Simulation summary

- half-Heusler NiLuSb: PET-OMAD-S (machine-learned potential) K_0 107 GPa
- trigonal CuAgIrRu (space group P3m1): PBEsol K_0 219 GPa
- NaCl-type LiBr: PBEsol K_0 29 GPa [experimental value: bulk modulus = 23.8 GPa (NaCl structure, 298 K, adiabatic)]
- tetragonal ZnBeSe2 (space group P-4m2): PBEsol K_0 73 GPa
- rock-salt ScN (space group Fm-3m): PBEsol K_0 214 GPa [experimental value: bulk modulus = 221 GPa (powder, synchrotron XRD in a diamond anvil cell to 53.9 GPa)]
- YVO4 (space group I41/amd): PBEsol K_0 138 GPa [experimental value: bulk modulus = 138 GPa]
- tetragonal WTiTaC3 (space group I4mm): PBEsol K_0 331 GPa
- fluorite-type In2Au: PBEsol K_0 70 GPa
- CoOs3Al4 (space group Im-3m): LDA K_0 248 GPa
- cubic Nb3ZrC4 (space group Pm-3m): PBEsol K_0 298 GPa
- Ti2CuAl (space group P4/mmm): PBEsol K_0 131 GPa
- rhombohedral Al4C3, at a pressure of 20 GPa: PET-OMAD-S (machine-learned potential) K_0 236 GPa [experimental value: Al4C3 (R-3m) at ambient pressure: bulk modulus = 233 GPa]